Simulation summary

Task: estimate the hybrid DFT (HSE06) result for barium incorporated on the rubidium sublattice (Ba_Rb) (site 1 of 2) in Rb₂InBiBr₆ (R3, #146) (1 out of 6) (remark: doubtful: it includes the strain energy of another functional's geometry).
Answer: substitution energy -0.5 eV

Q: What does HSE06@PBE give for the (010) surface of GaAlN2 (Cm) (4.7 Å film)?
A: The ionization energy is 6.3 eV.

Task: estimate the DFT (PBEsol) result for the (11-20) face of Mo₂CSi (P-6m2, #187) (d_slab = 7.4 Å).
Answer: computed band gap 0.0 eV

Task: estimate the DFT (PBEsol) result for the (010) face of In₅Cl₃I₂ (C2/m, #12) (d_slab = 4.8 Å).
Answer: ionization energy 5.1 eV

Task: estimate the hybrid DFT (HSE06) result for the (110) face of Ra₂YMoO₆ (Fm-3m, #225) (d_slab = 6.0 Å).
Answer: density of states within about 0.2 eV of the Fermi level 0.507 states/eV per atom

Task: estimate the HLE16 result for the (100) face of Ga₅P₂Sb₃ (Imm2, #44) (d_slab = 8.3 Å).
Answer: computed band gap 1.6 eV
Measurements on GaP0.40Sb0.60 (alloy, zinc blende, F-43m) find a band gap of 1.04 eV (film, 300 K, spectroscopic ellipsometry).

Q: What does mBEEF give for SrZnGa (P6₃/mmc, #194) (remark: doubtful: it includes the strain energy of another functional's geometry)?
A: The energy of formation is -0.4 eV/atom.

Q: What does DFT (r2SCAN) give for the (311) face of PtCu₃ (Pm-3m, #221) (d_slab = 6.6 Å)?
A: The work function is 4.8 eV.

Q: What does DFT (r2SCAN) give for fluorine incorporated on the oxygen sublattice (F_O) in scrutinyite (PbO₂) (1 out of 16)?
A: The substitution energy is -2.1 eV.

Task: estimate the HSE12s result for a neutral Ir vacancy in Na2LiIrCl6 (R3) (40-atom cell).
Answer: computed widest gap near the Fermi level 2.307 eV, net spin moment of the cell 3 μB and largest spin moment on one atom 0.646 μB

Task: estimate the DFT (r2SCAN) result for the (110) surface of Sc4PdAg3 (P4/mmm) (11.8 Å film).
Answer: surface energy 1.2 J/m2

Task: estimate the DFT (r2SCAN) result for BaScAuSe₃ (P2₁/m, #11).
Answer: volume 26 Å³/atom

Q: What does r2SCAN+rVV10 give for Pt2Ni (I41/amd)?
A: The net moment is 0.5 μB/atom.

Task: estimate the r2SCAN+SOC result for zirconium incorporated on the scandium sublattice (Zr_Sc) in ScTi₂InC (P2/m, #10) (1 out of 6).
Answer: density of states within about 0.4 eV of the Fermi level 0.663 states/eV per atom

Task: estimate the hybrid DFT (HSE06) result for the (11-20) face of BaMoF₆ (R-3m, #166) (d_slab = 11.2 Å).
Answer: computed band gap 1.7 eV

Task: estimate the BEEF-vdW result for V substituting for Hf in Al4Hf2NbC6 (R-3m) (1 in 8).
Answer: density of states within about 0.4 eV of the Fermi level 0.199 states/eV per atom

Q: What does MACE-MPA-0 (machine-learned potential) give for LaAuZnAs₂ (P3m1, #156)?
A: The volume is 23 Å³/atom.

Task: estimate the DFT (PBEsol) result for the (110) face of W₈Cr (I4/mmm, #139) (d_slab = 13.2 Å).
Answer: surface energy 3.5 J/m2

Task: estimate the DFT (PBEsol) result for Zr₄Ti₃SnO₁₆ (Pmm2, #25).
Answer: volume 12 Å³/atom

Q: What does hybrid DFT (HSE06) give for the (100) face of ZrCoPt₂ (I4/mmm, #139) (d_slab = 7.8 Å)?
A: The computed band gap is 0.0 eV.

Q: What does PET-OMat-S (machine-learned potential) give for Sc6AlN7 (R-3m)?
A: The elastic constant C44 is 134.8 GPa and the Poisson's ratio (Hill average) is 0.211.

Q: What does DFT (PBEsol) give for the (11-20) face of PdNiCu₂ (R-3m, #166) (d_slab = 3.9 Å)?
A: The work function is 4.7 eV.

Q: What does DFT (PBEsol) give for Ca₂RuH₆ (Fm-3m, #225)?
A: The bulk modulus is 62 GPa.

Q: What does DFT (PBEsol) give for the (110) surface of Mn2Fe3Pt2Ni3 (P4mm) (3.7 Å film) (remark: not the ground state; doubtful)?
A: The spin polarisation near the Fermi level is -41.55 %.

Task: estimate the hybrid DFT (HSE06) result for a (110) film of Pd5Sn (about 9 Å thick ({111} on the underlying cubic axes), with Pt for the outermost Pd).
Answer: computed band gap 0.0 eV

Task: estimate the DFT (PBEsol) result for the (010) face of SrMgAu (Pnma, #62) (d_slab = 6.7 Å).
Answer: density of states within about 0.2 eV of the Fermi level 0.649 states/eV per atom

Task: estimate the MS0 result for antimony incorporated on the selenium sublattice (Sb_Se) (site 3 of 7) in Ta₂W₂SSe₇ (P3m1, #156) (1 out of 21).
Answer: density of states within about 0.4 eV of the Fermi level 0.491 states/eV per atom

Task: estimate the r2SCAN+D3(BJ) result for neutral zinc on the scandium site (Zn_Sc) (8-fold site) in Sc₄Zn₃Al (R-3m, #166) (32 atoms per supercell).
Answer: density of states within about 0.4 eV of the Fermi level 0.648 states/eV per atom

Q: What does DFT (r2SCAN) give for YCu2P2 (P4/nmm)?
A: The density of states within about 0.4 eV of the Fermi level is 0.223 states/eV per atom.

Q: What does vdW-DF3-opt1 give for the (101) face of Ag₄Cu (P4/mmm, #123) (d_slab = 8.4 Å)?
A: The work function is 4.6 eV.

Task: estimate the r2SCAN-L result for a neutral Li interstitial in La2GeS5 (Pbam) (32-atom cell, from the pure elements) (remark: doubtful: it includes the strain energy of another functional's geometry).
Answer: defect formation energy -1.7 eV

Q: What does DFT (r2SCAN) give for a neutral W-on-Ti antisite in TiW2 (I4/mmm) (27-atom cell, W-rich)?
A: The defect formation energy is -0.4 eV.